First-principles data

With HSE06, we obtain for monoclinic Nb₅Ti intermetallic (space group C2/m) an atomic volume of 18 A^3/atom.
Calculations on Sc2NbZn (space group P4/mmm) (-2.4% biaxial strain in the (100) plane) with PET-OMat-S (machine-learned potential) yield an atomic volume of 19 A^3/atom.
With GGA-PBEsol, we obtain for cubic LiTaOsSn intermetallic (space group F4̄3m) an atomic volume of 16 A^3/atom.
Calculations on cubic Re (space group Pm3̄n) with r²SCAN yield an atomic volume of 15 A^3/atom. Measurements on Re (P63/mmc) find a volume of 14.71 Å³/atom (diffraction).
Calculations on rhombohedral PbB₂SnO₆ (space group R3̄) (+3% uniaxial strain along [0001]) with r²SCAN yield an atomic volume of 12 A^3/atom.
Calculations on rhombohedral CdPb₃S₃Se (space group R3m) with LDA yield an atomic volume of 24 A^3/atom.
Calculations on hexagonal Hf₅Ta intermetallic (space group P6̄2m) with OFR2 yield an atomic volume of 21 A^3/atom.
With PET-OMat-S (machine-learned potential), we obtain for tetragonal Co₂PtNi intermetallic (space group I4/mmm) (-3% biaxial strain in the (100) plane) an atomic volume of 12 A^3/atom.
Calculations on cubic nickel platinum nitride (Ni₃PtN) (space group Pm3̄m) with optB88-vdW yield an atomic volume of 11 A^3/atom.
Calculations on Nb6GaBi (space group Pm-3) with r²SCAN yield an atomic volume of 18 A^3/atom.
With GGA-PBEsol, we obtain for tetragonal Si₃GeSn₂ (space group I4̄m2) (+1% biaxial strain in the (001) plane) an atomic volume of 25 A^3/atom.
Calculations on triclinic Al₄Se₃SCl₄ (space group P1) with rVV10 yield an atomic volume of 26 A^3/atom.
Calculations on orthorhombic PbGe₃Si (space group Imm2) with PET-MAD-S 1.6 (machine-learned potential) yield an atomic volume of 26 A^3/atom.
With r²SCAN, we obtain for Y2Mn4SnSi3 (space group Amm2) an atomic volume of 17 A^3/atom.
Calculations on tetragonal Ga₄NAs₂Sb (space group I4̄2m) (at 1.5 GPa) with HSE06 yield an atomic volume of 20 A^3/atom.
With GGA-PBEsol, we obtain for trigonal In₂NP (space group P3m1) an atomic volume of 20 A^3/atom.
With GFN1-xTB (tight binding), we obtain for C2GeSi9 (space group P3m1) an atomic volume of 19 A^3/atom.
With HSE06, we obtain for monoclinic ordered Sc₂S₀.₅Se₂.₅ (space group C2/m) an atomic volume of 24 A^3/atom.
With GGA-PBEsol, we obtain for InAl5N6 (space group P31m) an atomic volume of 11 A^3/atom.
Calculations on monoclinic CsC₂O₂ (space group C2/m) (-2.4% uniaxial strain along [010]) with MACE-MPA-0 (machine-learned potential) yield an atomic volume of 20 A^3/atom.
Calculations on monoclinic ordered Hg₀.₇₅Zn₀.₂₅Se₀.₂₅Te₀.₇₅ (space group Cm) with Stillinger-Weber (force field) yield an atomic volume of 31 A^3/atom.
Calculations on orthorhombic cesium rubidium magnesium bromide (CsRb₂MgBr₅) (space group Immm) (+1.5% biaxial strain in the (100) plane) with r2SCAN+D3(BJ) yield an atomic volume of 37 A^3/atom.
With HSE03, we obtain for tetragonal Ti₄Cr intermetallic (space group I4/m) an atomic volume of 16 A^3/atom.
Calculations on triclinic Au₂HPS₄ (space group P1) (+3% biaxial strain in the (001) plane) with PET-OMat-S+D3(BJ) (machine-learned potential) yield an atomic volume of 21 A^3/atom.
Calculations on tetragonal K₂FeGeTe₄ (space group I4̄2m) with SevenNet-l3i5+D3(BJ) (machine-learned potential) yield an atomic volume of 31 A^3/atom.
With SevenNet-0 (machine-learned potential), we obtain for cubic ScCu₄Au intermetallic (space group F4̄3m) an atomic volume of 14 A^3/atom.
With r²SCAN, we obtain for rock-salt LuSe an atomic volume of 22 A^3/atom. When it is measured, the volume is 21.67 Å³/atom (diffraction).
With HSE06, we obtain for Rb3LuBr4Cl2 (space group P-1) an atomic volume of 39 A^3/atom.
With LDA, we obtain for tetragonal ordered In₀.₅Al₀.₅P (space group P4̄m2) an atomic volume of 22 A^3/atom.
Calculations on K2HfF4Br2 (space group C2/m) with GGA-PBEsol yield an atomic volume of 27 A^3/atom.
With SevenNet-l3i5 (machine-learned potential), we obtain for hexagonal scandium hafnium nitride (ScHfN) (space group P6̄m2) an atomic volume of 16 A^3/atom.
Calculations on defect zinc-blende Si₃P₄ (-0.75% biaxial strain in the (110) plane) with vdW-DF yield an atomic volume of 20 A^3/atom.